anticotunnite Na2S by BEEF-vdW → volume 21.7 Å³ per atom [expt.: Na2S (Fm-3m): volume 23.39 Å³/atom (diffraction)]
γ-GaSe in R3m, #160, +1% uniaxial strain along [1-100] by r²SCAN+D3(BJ) → volume 24.7 Å³ per atom [expt.: unstrained GaSe (P63/mmc): volume 24.13 Å³/atom (diffraction)]
CuO in F-43m, #216, -2.4% uniaxial strain along [110] by DFT (LDA) → volume 10.6 Å³ per atom [expt.: unstrained CuO (C2/c): volume 10.11 Å³/atom (diffraction)]
TaMn4Ru in F-43m, -1% biaxial strain in the (111) plane by MACE-MPA-0 (machine-learned potential) → volume 12.3 Å³ per atom
AuAgCa2O4 in C2/m, #12 by DFT (r2SCAN) → volume 13.7 Å³ per atom
InAl2As2Sb in Cm by MACE-MPA-0 (machine-learned potential) → volume 27.2 Å³ per atom
NbBi2KO6 in C2/m, #12 by PBE0 → volume 16.2 Å³ per atom
InZnNbHf in P4mm, #99 by HSE03 → volume 18.7 Å³ per atom